Calculated properties

Q: What does r²SCAN give for NiSr [#194]?
A: The average volume per atom is 29.8 Å3/atom.

Task: estimate the r2SCAN+rVV10 result for Bi5Tb3Ti [No. 193].
Answer: volumetric mass density 10.76 g cm⁻³, ΔE vs. competing phases 52 meV per atom and density of states at the Fermi energy 0.33 per eV per atom

Task: estimate the HSE result for zircon-type TaBO<sub>4</sub>.
Answer: HSE06 bulk modulus 303 GPa, shear modulus (HSE06) 174 GPa and Young's modulus calculated with HSE06 437 GPa

Q: What does r2SCAN+U give for WF<sub>3</sub> [#155]?
A: The highest magnetic moment on any atom is 1.50 μ_B, the magnetic polarization J is 0.00 T and the magnetic energy difference ΔE = E<sub>other</sub> − E<sub>FM</sub> (lowest-energy other order) is -40 meV per magnetic atom.

Task: estimate the r²SCAN result for Os<sub>2</sub>LiRbO<sub>6</sub> [#193].
Answer: volumetric mass density 6.05 g cm⁻³ and E<sub>coh</sub> per atom 5.00 eV per atom

Task: estimate the r²SCAN result for Fe3Sb [Pm-3m].
Answer: ferromagnetic stabilization energy at fixed geometry 157.0 meV per magnetic atom, Δ(E_↑↓ − E_↑↑) per 1% increase in cell volume -0.17 meV per magnetic atom, relative volume excess of the ferromagnetic state over the antiparallel spin state -0.11 % and ferromagnetic moment size normalised to that in the antiparallel configuration 1.01

Task: estimate the HSE result for Ba2PbI6 [P-62m].
Answer: calculated smallest direct gap 3.58 eV

Task: estimate the GGA-PBE result for LiKSi<sub>2</sub>O<sub>5</sub> [#4].
Answer: average volume per atom 13.7 Å3/atom
Experiment gives it a volume of 12.99 Å³/atom (150 K, diffraction).

Q: What does GGA-PBE give for Fe<sub>3</sub>LaSi<sub>2</sub> [#74]?
A: The magnetization M is 0.51 μB per atom.

Q: What does r²SCAN give for Ru<sub>2</sub>USi<sub>2</sub> [#139] (spin-restricted)?
A: The bulk modulus is 197 GPa.
Measurements on Ru2USi2 (fct, I4/mmm) find a bulk modulus of 137 GPa (adiabatic, approximate).

Q: What does r2SCAN+rVV10 give for Hg<sub>2</sub>O [#2]?
A: The calculated band-gap energy is 0.28 eV.

Task: estimate the r²SCAN result for FeWC [#62] (spin-restricted).
Answer: heat of formation 0.33 eV per atom

Q: What does PBE force theorem, Monte Carlo give for Fe3Rh [P4/mmm] (transition: Curie)?
A: The Curie temperature from the magnetic force theorem is 1386 K.

Task: estimate the vdW-DF3-opt2 result for KAgO [Cmme].
Answer: magnetization M 0.00 μB per atom

Task: estimate the r²SCAN result for Na2AgI4 [P-1].
Answer: magnetization M 0.00 μB per atom

Task: estimate the HSEsol result for Sr<sub>3</sub>KSiCl<sub>3</sub> [#221].
Answer: calculated band-gap energy 0.49 eV

Task: estimate the HSE result for NiSe<sub>2</sub>I<sub>2</sub>Br<sub>4</sub> [#2].
Answer: calculated smallest direct gap 2.26 eV

Task: estimate the r²SCAN result for LiCs<sub>3</sub>BS<sub>4</sub> [#12].
Answer: calculated band-gap energy 2.21 eV

Task: estimate the r²SCAN result for Zr<sub>2</sub>SrBaO<sub>3</sub>N<sub>2</sub> [#99].
Answer: heat of formation -2.69 eV per atom

Task: estimate the PBE+D3 result for N<sub>2</sub>S<sub>4</sub>O<sub>4</sub> [#1].
Answer: average volume per atom 17.2 Å3/atom

Task: estimate the r2SCAN+rVV10 result for BeLi<sub>2</sub>GeO<sub>4</sub> [#20].
Answer: average volume per atom 9.5 Å3/atom

Task: estimate the r²SCAN result for Sb<sub>2</sub>O<sub>5</sub> [#82].
Answer: volumetric mass density 4.30 g cm⁻³, ΔE vs. competing phases 196 meV per atom and E<sub>coh</sub> per atom 3.98 eV per atom
In the lab, Sb2O5 (C2/c) shows a density of 6.7 g/cm³. In the lab, Sb2O5 (cubic) shows a cohesive energy of 4.0952 eV per atom (0 K).

Q: What does GGA-PBE give for Ta<sub>4</sub>ZrC<sub>5</sub> [#166]?
A: The heat of formation is -0.67 eV per atom.

Q: What does r²SCAN give for PaNi<sub>3</sub>S<sub>4</sub> [#223]?
A: The shear modulus μ is 58 GPa and the E is 152 GPa.

Q: What does r2SCAN+rVV10 give for Co5Se4I2 [P-4m2]?
A: The heat of formation is -0.26 eV per atom.

Q: What does r²SCAN give for NbTiC [#65]?
A: The magnetization M is 0.00 μB per atom.

Q: What does a Pourbaix diagram (r2SCAN+U, with tabulated energies of ions and oxides) give for SnMnO<sub>4</sub> [#109]?
A: The worst-case fractional loss of atoms except O and H by dissolution or volatilisation at pH 0 for potentials from 1.23 to 1.8 V is 50 %, the PBR based on oxygen-containing solid products at the largest decomposition driving force (pH 0, 1.23 to 1.8 V) is 0.6 and the highest energy above the Pourbaix hull at pH 0 for potentials from 1.23 to 1.8 V is 0.17 eV per atom.

Task: estimate the r²SCAN result for Mn3Cu3GeAs2 [P-62m].
Answer: density of states at the Fermi energy 0.23 per eV per atom

Task: estimate the the RPA on formation and cohesion (on PBE's orbitals) result for FeMg<sub>2</sub>H<sub>6</sub> [#225].
Answer: formation energy E<sub>f</sub> at the RPA level -0.28 eV per atom and RPA cohesive energy 2.60 eV per atom
As measured, it has a formation enthalpy of -232 kJ/mol (from the van 't Hoff equation).

Q: What does r²SCAN give for Mg(IO3)2 [P21]?
A: The magnetization M is 0.00 μB per atom.

Task: estimate the r²SCAN result for WKSbO<sub>6</sub> [#216].
Answer: volumetric mass density 6.28 g cm⁻³ and E<sub>coh</sub> per atom 5.11 eV per atom
In the lab, WKSbO6 (pyrochlore-related, Fd-3m) shows a density of 5.4886 g/cm³ (powder, calculated from X-ray cell).

Task: estimate the r²SCAN result for PbMgTi2O6 [R-3] (no spin).
Answer: calculated smallest direct gap 3.75 eV